Calculations on NiCu in Pm-3m with PBEsol+DMFT yield a maximum PM-phase persistent d-shell moment of 0.270 μB, a max. d-shell μ_inst of 0.991 μB and a quasiparticle mass enhancement factor m*/m_b of 2.072.
With HSE06, we obtain for Cs2LiInI4 in P2/m a calculated min. direct gap of 3.514 eV.
Calculations on ZnGa4P4S in R3m with r2SCAN yield a density of 4.120 g/cc, an avg. NN distance r_NN of 2.337 Å, a unit-cell parameter a of 3.848 Å, a cell parameter along the c axis of 47.18 Å and an average Zn-site bond length (4 nearest neighbors) of 2.370 Å.
Calculations on MgHfIrAl in F-43m, #216 with PBEsol yield a direction-averaged hole mass m_h (harmonic mean) of 0.623 mₑ.
Calculations on aluminum orthoniobate (AlNbO4) in P2/c, #13 with PBEsol yield a bulk elastic modulus of 211 GPa.
With SCAN+rVV10, we obtain for CaAuGaAl2 in I4mm, #107 an enthalpy of formation of -0.74 eV per atom.
Calculations on rhombohedral indium zinc sulfide in R3m, #160 with vdW-DF-cx yield a lowest zone-center optical phonon frequency (negative if imaginary) of 26.31 cm^-1.
Calculations on Ga3AlN3P in P3m1, #156 with PET-OMat-S (machine-learned potential) yield a VRH shear modulus G of 72.89 GPa, a modulus of elasticity (Hill average) of 183.7 GPa, an elastic tensor component C11 of 217.6 GPa, an elastic tensor component C12 of 77.76 GPa, an elastic tensor component C13 of 68.36 GPa and an elastic tensor component C33 of 290.1 GPa.
Calculations on Ag3PdNi in P2/m with PBEsol yield a V/N of 14.9 Å3/atom.
With OFR2, we obtain for RhCu2Ga in P4/mmm, #123 (uniaxial strain ε = +3% along [110]) a N(E) within ~0.2 eV of E_F of 0.250 states/eV per atom, a mean Fermi velocity ⟨v_F⟩ of 6.194 10⁵ m/s, an E_strain of 8.232 meV/atom and a uniaxial stress (tension positive) of 6.356 GPa.
Calculations on PdCuSc2 in Fm-3m, #225 (in the PdCuAl2 lattice) with PBEsol (remark: without LO-TO splitting) yield a highest phonon wavenumber at q = 0 (without LO–TO splitting) of 320 cm^-1.
Calculations on BCl in P42/nmc, #137 (under an applied pressure of 2 GPa) with DD-RSH-CAM yield a calculated band gap of 5.40 eV.
With r2SCAN, we obtain for InGaAlVAs4 in Pm, #6 (uniaxial strain ε = +1.6% along [100]) a calculated band gap of 0.35 eV.
Calculations on zirconium(IV) molybdate (ZrMo2O8) in Pmn21, #31 (uniaxial strain ε = -1% along [001]) with PBEsol yield a V/N of 17.9 Å3/atom. As measured, unstrained ZrMo2O8 (Pmn21) has a volume of 17.87 Å³/atom (diffraction).
Calculations on ordered CdSe0.4Te0.6 in R3m, #160 with HSE06 yield a calculated band gap of 1.07 eV. When CdSe0.4Te0.6 (alloy) is measured, the band gap is 1.32 eV (minimum of gap versus composition).
Calculations on SrAu2GaSn in Imm2, #44 with HSE06 yield a N(E) within ~0.2 eV of E_F of 0.399 states/eV per atom.
Calculations on OsPd5 in Cmmm, #65 with r2SCAN yield a V/N of 14.7 Å3/atom.
Calculations on Y3Au2CuAl3 in P-62m with HSE06 yield a N(E) within ~0.2 eV of E_F of 0.339 states/eV per atom.
Calculations on In2PbGeTe2 in Cm, #8 (+3% biaxial strain parallel to (001)) with LDA yield a calculated band gap of 0.00 eV.
With MACE-MPA-0+D3(BJ) (machine-learned potential), we obtain for Na2YSbSe4 in P2/m, #10 a VRH shear modulus G of 25.76 GPa, a modulus of elasticity (Hill average) of 64.39 GPa, a Poisson's ratio (Voigt–Reuss–Hill average) of 0.250, an isotropic aggregate V_P of 4.020 km s⁻¹, a transverse acoustic velocity v_T in polycrystalline form of 2.321 km s⁻¹ and a Debye temperature Θ_D from the average sound velocity of 262.9 K.
With rVV10, we obtain for ordered MoS0.5Se1.5 in P-1, #2 (remark: without LO-TO splitting) a highest phonon wavenumber at q = 0 (without LO–TO splitting) of 406 cm^-1.
Calculations on Cd3SeTe2 in P63mc, #186 with evGW0@r2SCAN yield a calculated min. direct gap of 1.303 eV.
Calculations on Pt2ZnGa2 in P-3m1, #164 with HSE12s yield a N(E) within ~0.2 eV of E_F of 0.232 states/eV per atom.
Calculations on LaY2AlC in P4/mmm with SCAN+rVV10 yield a N(E) within ~0.4 eV of E_F of 0.472 states/eV per atom.
Calculations on BaMg2Ag2 in I4/mmm, #139 with HSE06 yield a N(E) within ~0.2 eV of E_F of 0.478 states/eV per atom.
With SevenNet-l3i5+D3(BJ) (machine-learned potential), we obtain for K3RbBeSb2 in R3m, #160 a bulk elastic modulus of 14 GPa.
Calculations on zircon-type thorium(IV) silicate with r2SCAN yield a bulk elastic modulus of 179 GPa.
With r2SCAN, we obtain for Rb2LuScS4 in P-3m1, #164 an effective mass of electrons of 0.82 mₑ.
With r2SCAN, we obtain for CoPd5 in P-62m (remark: doubtful: the run may have ended in a false, metastable or unconverged electronic or spin state) a N(E) within ~0.2 eV of E_F of 1.052 states/eV per atom, a spin polarisation near the Fermi level of -71.45 % and a maximum site-projected spin moment of 2.423 μB.
With HSE06, we obtain for NiAs-type nickel sulphide a N(E) within ~0.2 eV of E_F of 0.487 states/eV per atom.
With rVV10, we obtain for Hf3MoSe5Te3 in P3m1, #156 a bulk elastic modulus of 35 GPa.
Calculations on CsPbInCl6 in P312 (-0.8% uniaxial strain along [11-20]) with PBEsol yield a V/N of 36.1 Å3/atom.